{"formula": "CdNiSe2 (cadmium nickel selenide)", "sg": "R3m", "xc": "PBE", "a-axis lattice constant [angstrom]": 4.079, "unit-cell edge length c [angstrom]": 20.03, "mass per unit volume [g/cc]": 5.679, "nearest-neighbor distance averaged over all atoms [angstrom]": 2.437, "smallest first-neighbour distance of nickel [angstrom]": 2.355, "maximum first-shell bond length around nickel [angstrom]": 2.404}
{"formula": "PbS (lead sulfide)", "sg": "P6_3/mmc", "xc": "r2SCAN", "theoretical band gap E_g [eV]": 0.21, "experimental value": "PbS (rock salt): band gap 0.4 eV (end member of PbS-SrS alloy series)"}
{"formula": "SnBi2Se4", "sg": "Cmme", "xc": "PBEsol", "cell volume per atom [Å3/atom]": 28.5}
{"formula": "tetragonal MoSi2", "case": "+0.8% uniaxial strain parallel to [110]", "xc": "PBE", "average transverse strain [%]": -0.103}
{"formula": "BeCdSeTe", "sg": "Amm2", "xc": "PBEsol", "mass per unit volume [g/cc]": 6.125, "nearest-neighbor distance averaged over all atoms [angstrom]": 2.510, "a-axis lattice constant [angstrom]": 5.075, "unit-cell edge length b [angstrom]": 5.341, "unit-cell edge length c [angstrom]": 6.560, "average of the 5 shortest interatomic distances from the Be site [angstrom]": 2.627}
{"formula": "HfSi3O8", "sg": "C2/m", "xc": "LDA", "cell volume per atom [Å3/atom]": 8.7}
{"formula": "FeCo3GeSi3", "sg": "R3", "xc": "PET-OMat-S (machine-learned potential)", "remark": "without LO-TO splitting", "ω_max(Γ) [1/cm]": 415}
{"formula": "SnSi5C6", "sg": "P3m1", "xc": "PET-OMat-S (machine-learned potential)", "ΔH_f [eV per atom]": 0.01}
{"formula": "WVO4", "sg": "Cmmm", "xc": "r2SCAN", "remark": "doubtful: it includes the strain energy of another functional's geometry", "ΔH_f [eV per atom]": -2.40}
{"formula": "ZrN", "sg": "P63/mmc", "case": "+0.5% uniaxial strain along [0001]", "xc": "r2SCAN", "cell volume per atom [Å3/atom]": 12.6, "experimental value": "unstrained ZrN (Fm-3m): volume 11.99 Å³/atom (diffraction)"}
{"formula": "Ta2W2Mo intermetallic", "sg": "I4mm", "case": "biaxial ε_∥ = +3%, (001) plane", "xc": "PBE", "strain energy E_s [meV/atom]": 40.15, "mean biaxial stress (tension positive) [GPa]": 12.28}
{"formula": "ScYN2 (scandium yttrium nitride)", "sg": "C2/m", "xc": "PET-OMAD-S (machine-learned potential)", "cell volume per atom [Å3/atom]": 12.8}
{"formula": "ordered WS1.5Se0.5", "sg": "P3m1", "xc": "rev-vdW-DF2", "remark": "doubtful", "DOS near E_F (about ±0.2 eV) [states/eV per atom]": 0.340}
{"formula": "CoNiAl3 intermetallic", "sg": "R3m", "xc": "PET-OMat-S (machine-learned potential)", "B_0 [GPa]": 109}
{"formula": "MnZn3", "sg": "Pm-3m", "xc": "r2SCAN", "remark": "not the ground state", "total magnetic moment per atom [Bohr magnetons per atom]": 0.77}
{"formula": "Mn3CuZn4 intermetallic", "sg": "Im-3m", "xc": "PET-OMat-S (machine-learned potential)", "ΔH_f [eV per atom]": 0.01}
{"formula": "RbLaPdO3 (rubidium lanthanum palladium oxide)", "sg": "Imm2", "xc": "PBEsol", "conduction-band effective mass [m_e]": 0.48}
{"formula": "ordered ZnS0.25Se0.25Te0.5", "sg": "P3m1", "xc": "MS2", "harmonic average of the effective mass of holes over crystal directions [m_e]": 0.305}
{"formula": "SnSrTi2O6 (tin strontium titanium oxide)", "sg": "Amm2", "xc": "PBE", "ΔH_f [eV per atom]": -2.71}
{"formula": "LiSbTe2", "sg": "R-3m", "xc": "PBE", "conduction-band effective mass [m_e]": 0.15}
{"formula": "NbMoN2 (niobium molybdenum nitride)", "sg": "P-3m1", "case": "-1.5% uniaxial strain parallel to [0001]", "xc": "r2SCAN", "DOS near E_F (about ±0.2 eV) [states/eV per atom]": 0.385, "average Fermi velocity [10⁵ m/s]": 6.161, "strain energy E_s [meV/atom]": 5.329, "stress along the uniaxial loading direction (positive for tension) [GPa]": -10.62}
{"formula": "GaAlAsSb", "sg": "P3m1", "xc": "SCAN", "theoretical band gap E_g [eV]": 0.00}
{"formula": "YSc3AlN5 (yttrium scandium aluminum nitride)", "sg": "Cm", "case": "biaxial ε_∥ = +1%, (010) plane", "xc": "PET-OMat-S+D3(BJ) (machine-learned potential)", "strain energy E_s [meV/atom]": 2.432, "mean biaxial stress (tension positive) [GPa]": 3.300}
{"formula": "AgMn2InTe4 (silver manganese indium telluride)", "sg": "I-42m", "xc": "PBE", "mass per unit volume [g/cc]": 5.394, "nearest-neighbor distance averaged over all atoms [angstrom]": 2.735, "a-axis lattice constant [angstrom]": 6.403, "unit-cell edge length c [angstrom]": 12.66, "average of the 4 shortest interatomic distances from the Ag site [angstrom]": 2.801}
{"formula": "ordered K0.5Na3.5NiO3", "sg": "C2/m", "xc": "r2SCAN", "highest spin magnetic moment among all atomic sites [μ_B]": 1.470}
{"formula": "YbGeBiCl", "sg": "R3m", "xc": "rev-vdW-DF2", "cell volume per atom [Å3/atom]": 28.7}
{"formula": "β-Sn3N4", "sg": "P6_3/m", "xc": "MACE-MPA-0 (machine-learned potential)", "remark": "without LO-TO splitting", "ω_max(Γ) [1/cm]": 705}
{"formula": "BaTiO3 (barium titanium oxide)", "sg": "Amm2", "case": "biaxial ε_∥ = +1%, (001) plane", "xc": "MACE-MPA-0 (machine-learned potential)", "cell volume per atom [Å3/atom]": 13.7, "experimental value": "unstrained BaTiO3 (Amm2): volume 12.85 Å³/atom (diffraction)"}
{"formula": "CrNbCN", "sg": "R3m", "xc": "PBE", "average Fermi velocity [10⁵ m/s]": 4.023, "highest spin magnetic moment among all atomic sites [μ_B]": 2.094}
{"formula": "Co3Ag3Sn2", "sg": "Pmm2", "xc": "PBE", "remark": "doubtful: the k-mesh, or the interpolation on it, may be too coarse", "highest spin magnetic moment among all atomic sites [μ_B]": 1.589}
{"formula": "LuF3 (lutetium fluoride)", "sg": "P-3m1", "case": "at p = 12 GPa", "xc": "PBEsol", "frequency of the lowest Γ-point optical mode (negative values denote imaginary frequencies) [1/cm]": 145.2, "direction-averaged optical dielectric constant": 2.484, "directionally averaged long-wavelength refractive index": 1.576, "birefringence Δn (n_e − n_o)": 0.013, "experimental value": "LuF3 (Pnma) at ambient pressure: electronic permittivity 2.453 (along c, 295 K, polarized infrared reflectance), refractive index 1.525 (at 589 nm)"}
{"formula": "FeOCl", "sg": "P2/c", "xc": "rVV10", "a-axis lattice constant [angstrom]": 3.410, "unit-cell edge length b [angstrom]": 7.797, "unit-cell edge length c [angstrom]": 4.958, "mass per unit volume [g/cc]": 3.663, "nearest-neighbor distance averaged over all atoms [angstrom]": 2.064, "lattice angle β of the conventional cell [°]": 132.5, "experimental value": "FeOCl (Pmmn): density 3.606 g/cm³ (single crystal, X-ray density)"}